DFT results

* HfTaC2 [P4/mmm], (110) surface, 6.8 Å film: DFT-PBEsol surface energy γ 1.80 J m⁻²
* LuLaB8 [Pmc21]: DFT-PBEsol density of states within about 0.4 eV of the Fermi energy 0.123 states/eV per atom
* indium aluminum arsenide (InAl2As3) [I-4m2, tetragonal], (100) surface, d_slab = 6.1 Å: DFT (LDA) electron affinity χ 5.14 eV
* ilmenite-type LiAsO3 [R-3], P substituting for O, 1 in 24: DFT (LDA) (remark: doubtful: the cells may differ in a second way, such as a distortion that only some of them made, so their differences needn't come from the stated change) calculated largest Eg near the Fermi energy 0.676 eV, calculated energy of the lowest unoccupied state relative to the highest occupied state 0.600 eV
* Rb2SbBr6 [Fm-3m], (111) surface, 12.3 Å film: PET-MAD-S 1.6 (machine-learned potential) surface energy γ 0.09 J m⁻²
* Si3GeAs4O2 [P1]: mBJ electron effective mass 0.38 m_0
* RuNiAl4 [R-3m], Pd substituting for Ru, 1 in 4: DFT-PBEsol cell parameter a 4.045 Å, lattice parameter c 20.04 Å, ⟨dNN⟩ (dopant site, 8-fold coordination) 2.557 Å, change in average atomic volume 0.398 %
* magnesium cadmium zinc sulfide (MgCdZnS3) [Cmc21, orthorhombic]: PBE+D3(BJ) V/N 22.6 Å³/atom
* lithium tantalum niobium oxide (Li2TaNbO6) [R3, rhombohedral], substitutional N impurity at the O site (site 1 of 2), 1 in every 24 substituted: DFT-PBE substitution energy 5.33 eV
* rock salt strontium oxide, (001) surface, d_slab = 7.8 Å: LAK (remark: doubtful: it includes the strain energy of another functional's geometry) surface energy γ 0.65 J m⁻²
* aluminum nitride [Fm-3m, cubic]: DFT-PBEsol longitudinal wave speed cL in a polycrystal 11.76 km/s, polycrystalline transverse sound velocity 7.460 km/s, Debye temperature from elastic constants 1208 K [observed: AlN (P63mc): longitudinal speed of sound 10800 m/s, transverse speed of sound 6.27 km/s (ceramic, density 3.23 g/cm3); AlN (wurtzite, P63mc): Debye temperature 1150 K]
* ruthenium iridium oxide (RuIrO4) [P-421m, tetragonal], (100) surface, d_slab = 8.9 Å: DFT-PBEsol density of states within about 0.2 eV of the Fermi energy 0.816 states/eV per atom
* GaIn2PAs2 [Imm2, orthorhombic]: MACE-MPA-0 (machine-learned potential) Debye temperature from elastic constants 256.5 K
* CsCl-type cobalt aluminide, neutral O interstitial, 32-site supercell, μ_Co at the Co-rich limit: DFT-PBE (remark: doubtful) E_f 0.18 eV
* chalcopyrite magnesium silicon phosphide, (110) surface, d_slab = 16.2 Å: HSE06@PBE calculated smallest direct gap 1.907 eV [observed: bulk MgSiP2 (chalcopyrite, I-42d): band gap 2.34 eV (UV-vis-NIR transmittance)]
* cadmium zinc selenide (CdZnSe2) [P3m1, trigonal]: DFT (LDA) cell parameter a 4.072 Å, lattice parameter c 6.755 Å, mass density 5.748 g/cm^3, mean distance to the closest neighbouring atom 2.461 Å, mean separation ⟨d⟩ between cadmium and its 4 closest neighbors 2.571 Å
* V4AlC3 MAX phase [P63/mmc], B substituting for C (site 2 of 2), 16.7% B: DFT (r2SCAN) density of states within about 0.4 eV of the Fermi energy 0.389 states/eV per atom
* titanium dioxide(B): DFT (LDA) cell parameter a 12.06 Å, b 3.698 Å, lattice parameter c 6.472 Å, mass density 3.842 g/cm^3, mean distance to the closest neighbouring atom 1.836 Å, conventional unit cell angle β 107.0 deg [observed: a = 12.197, b = 3.754, c = 6.535 Å (on the paper's own axes), density 3.73 g/cm³ (TiO2(B), monoclinic)]
* rubidium potassium chloride (Rb2K3Cl5) [C2/m, monoclinic], (010) surface, d_slab = 10.7 Å: DFT-PBEsol ionization energy 5.52 eV
* titanium orthosilicate [P-6m2, hexagonal]: DFT (LDA) calculated largest Eg near the Fermi energy 4.005 eV, calculated energy of the lowest unoccupied state relative to the highest occupied state 4.005 eV
* dhcp Co [P63/mmc], (0001) surface, 4.0 Å film: DFT-PBEsol net magnetization 1.69 Bohr magnetons per atom
* indium aluminum phosphide (In5AlP6) [P1, triclinic], neutral Al antisite on the In site (site 3 of 5), pure-element reservoirs, 24-atom supercell: DFT-PBEsol E_f -0.69 eV
* willemite-II silicon nitride: DFT (r2SCAN) V/N 9.6 Å³/atom [observed: Si3N4 (P63/m): volume 10.40 Å³/atom (295 K, diffraction)]
* magnesium mercury zinc sulfide (MgHgZn2S4) [P3m1, trigonal], (11-20) surface, d_slab = 7.8 Å: DFT-PBEsol electron affinity χ 4.12 eV